SnGeS$_3$ (space group P2$_1$/c) by BLYP (remark: it relaxed far from the starting structure) → formation energy per atom -0.40 eV/atom
AlBr$_3$ (space group P2$_1$/c) by OFR2 → formation energy per atom -1.11 eV/atom [observed: formation enthalpy -516 kJ/mol (298 K)]
ZnO by r2SCAN+D3 → formation energy per atom -1.64 eV/atom [observed: formation enthalpy -350.5 kJ/mol (hexagonal, 298 K)]
Bi2WO6 (space group Pca21) by HSE06, corrected for spin-orbit coupling → formation energy per atom -1.53 eV/atom [observed: formation enthalpy -1441 kJ/mol, or -1.659 eV/atom (oxide-melt solution calorimetry)]
CdCl2-type CoCl$_2$ (space group R$\bar{3}$m) by vdW-DF2 → formation energy per atom -0.90 eV/atom [observed: formation enthalpy -313 kJ/mol (298 K, assessed thermochemical data)]
SrO2 (space group I4/mmm) by r2SCAN+D3 → formation energy per atom -2.15 eV/atom [observed: formation enthalpy -640 kJ/mol (298 K)]
EuB$_6$ (space group Pm$\bar{3}$m) by vdW-DF-cx → formation energy per atom -0.50 eV/atom
Pb$_2$V$_2$O$_5$(SeO$_3$)$_2$ (space group P$\bar{1}$) by PBE → formation energy per atom -1.56 eV/atom
Sn$_2$Ta$_2$O$_7$ (space group Fd$\bar{3}$m) by HSE06+D3 → formation energy per atom -2.22 eV/atom
L12 TaRh3 (space group Pm-3m) by B3LYP → formation energy per atom -0.78 eV/atom
TiMn$_2$ (space group P6$_3$/mmc) by PBE → formation energy per atom -0.27 eV/atom [observed: formation enthalpy -0.2997 eV/atom (298 K, drop calorimetry)]
Cs$_2$W$_3$O$_9$(TeO$_3$) (space group P6$_3$) by PBEsol → formation energy per atom -2.08 eV/atom
L21 Ru$_2$MnSi by r2SCAN0 → formation energy per atom -0.68 eV/atom
La$_2$ZrS$_5$ (space group Pnma) by r2SCANh → formation energy per atom -2.35 eV/atom
BiSeI (space group Pnma) by HSE06 → formation energy per atom -0.45 eV/atom [observed: formation enthalpy -102.4 kJ/mol (powder, 298 K, EMF with an ionic-liquid electrolyte)]
rock-salt SrSe (space group Fm-3m) by PBE → formation energy per atom -2.07 eV/atom [observed: formation enthalpy -2.06 eV/atom]